Calculated properties

SSn (No. 198) by HSE06 hybrid DFT => calculated least direct gap 2.16 eV; vs experiment: SSn (orthorhombic puckered-layer (Pmcn), Pnma): smallest direct gap = 1.28 eV (300 K, polarized reflection/transmission)
Se$_{5}$SnZn$_{3}$ (No. 113) by r2SCAN+rVV10 => calculated least direct gap 1.42 eV
CaNiScO4 (P21) by r2SCAN+U => calculated least direct gap 1.00 eV
AlMnO$_{6}$ScY (No. 157) by HSE06 hybrid DFT => calculated least direct gap 2.73 eV
scheelite-type O$_{4}$ScV (No. 88) by HSE06 hybrid DFT => calculated least direct gap 3.98 eV; vs experiment: O4ScV (I41/amd): optical gap = 3.49 eV (77 K, lowest band of the luminescence excitation spectrum)
BrOSc (No. 166) by HSE06 hybrid DFT => calculated least direct gap 4.90 eV
Al$_{2}$BeO$_{4}$ (No. 227) by r2SCAN meta-GGA => calculated least direct gap 7.64 eV; vs experiment: Al2BeO4 (Pnma): band gap = 9.0 eV (single crystal, 300 K, estimate from VUV reflection and luminescence excitation spectra)
FeIn2Te4 (Cm) by r2SCAN meta-GGA => calculated least direct gap 0.71 eV
As$_{2}$O$_{9}$Ti$_{3}$ (No. 4), no spin by r2SCAN+U+rVV10 => calculated least direct gap 2.75 eV
O$_{7}$ScVW (No. 2) by r2SCAN+rVV10 => calculated least direct gap 3.03 eV
Cu$_{3}$HgMnO$_{6}$Sb (No. 5) by r2SCANh => calculated least direct gap 1.11 eV, density 6.77 g/cm³, energy above competing phases 115 meV/atom
BaRuF5 (P212121) by r2SCAN+U => calculated least direct gap 2.61 eV